Calculated properties

Formula; Space group; Case; Functional; Remark; Result; observed
double perovskite tricalcium tungstate; -; -; DFT-PBEsol; -; calculated electronic band gap 3.20 eV; band gap = 3.6 eV (powder, diffuse reflectance)
cadmium(II) chloride; R3̄m, no. 166; -; r2SCAN+rVV10; -; enthalpy of formation -1.43 eV/atom; formation enthalpy = -392 kJ/mol (trigonal)
rock-salt thulium monotelluride; Fm3̄m, no. 225; valence configuration includes 4f; r2SCAN0; without LO-TO splitting; top zone-centre optical mode 105 cm^-1; zone-centre TO phonon = 115 cm⁻¹ (IR reflectivity)
Ba₃GeS₅; Pnma, no. 62; geometry optimized at the r²SCAN+rVV10 level; r2SCANh; -; calculated smallest direct gap 3.24 eV; band gap = 3.0 eV (orthorhombic, single crystal)